{"compound": "TiWRuAg", "space_group": "P4mm", "method": "PET-OMat-S (machine-learned potential)", "bulk modulus B [GPa]": 147}
{"compound": "CoPd2Si6", "space_group": "I4/mmm", "method": "PET-OMat-S (machine-learned potential)", "lowest zone-center optical phonon frequency (negative if imaginary) [cm-1]": 74.19}
{"compound": "Ti5Si3", "space_group": "I4/mcm", "expt.": "Ti5Si3 (P63/mcm): density = 4.32 g/cm³ (pycnometry)", "method": "PBE", "crystallographic density D_x [g/cc]": 4.345, "mean distance to the closest neighbouring atom [angstrom]": 2.556, "unit cell dimension a [angstrom]": 6.564, "lattice parameter c [angstrom]": 11.48, "d_avg (Ti site to first-shell neighbours) [angstrom]": 2.821}
{"compound": "monoclinic ZrO2", "space_group": "P21/c", "system": "+1% uniaxial strain along [001]", "expt.": "unstrained ZrO2 (P21/c): volume = 11.73 Å³/atom (298 K, diffraction)", "method": "LDA", "volume [Å3/atom]": 11.5}
{"compound": "Y4PO4Cl", "space_group": "C2/m", "method": "PBE", "unit cell dimension a [angstrom]": 13.89, "cell parameter along the b axis [angstrom]": 3.839, "lattice parameter c [angstrom]": 7.886, "crystallographic density D_x [g/cc]": 4.454, "mean distance to the closest neighbouring atom [angstrom]": 2.357, "lattice angle β of the conventional cell [deg]": 120.5}
{"compound": "Cd2Zn3S3Se2", "space_group": "R3m", "system": "under biaxial strain of +0.8% in the (0001) plane", "method": "Stillinger-Weber (force field)", "E(ε) − E(0) [meV/atom]": 1.276, "half-trace of the in-plane stress tensor (compression negative) [GPa]": 1.104}
{"compound": "Mg2SSe", "space_group": "P-4m2", "method": "HSE06", "theoretical minimum direct energy gap [eV]": 3.850}
{"compound": "LiHS", "space_group": "Ama2", "system": "+2.25% shear, axes [001] and [010]", "method": "PBEsol", "remark": "without LO-TO splitting", "top zone-centre optical mode [cm-1]": 2536}
{"compound": "TiNbGeSi3", "space_group": "C2", "system": "uniaxially strained by -0.5% along [100]", "method": "PBEsol", "DOS at E_F [states/eV per atom]": 0.259, "E(ε) − E(0) [meV/atom]": 0.397, "axial stress under uniaxial loading (tensile positive) [GPa]": -1.660}
{"compound": "HfSiC2", "space_group": "Pm", "method": "PET-OMat-S (machine-learned potential)", "ΔH_f [eV/atom]": -0.17}
{"compound": "PdHg2Zn", "space_group": "Pmm2", "method": "PBEsol", "mean density of states in a window of roughly ±0.2 eV centred on E_F [states/eV per atom]": 0.353}
{"compound": "Y3LuO6", "space_group": "R3", "method": "LAK", "remark": "doubtful: it includes the strain energy of another functional's geometry", "ΔH_f [eV/atom]": -3.92}
{"compound": "ScInN2", "space_group": "P4/mmm", "system": "uniaxially strained by -1.5% along [100]", "method": "PBEsol", "lowest zone-center optical phonon frequency (negative if imaginary) [cm-1]": 151.7}
{"compound": "2H-WSe2", "expt.": "band gap = 1.2 eV (n-type)", "method": "rev-vdW-DF2", "theoretical band gap [eV]": 0.94}
{"compound": "In4SeS3", "space_group": "P1", "system": "under biaxial strain of +1.5% in the (001) plane", "method": "r2SCAN+D3(BJ)", "directionally averaged hole effective mass (harmonic mean) [m_e]": 0.409, "E(ε) − E(0) [meV/atom]": 1.876, "half-trace of the in-plane stress tensor (compression negative) [GPa]": 0.848}
{"compound": "Ti2Sn", "space_group": "P6_3/mmc", "method": "PBE", "remark": "doubtful", "mean density of states in a window of roughly ±0.2 eV centred on E_F [states/eV per atom]": 0.600}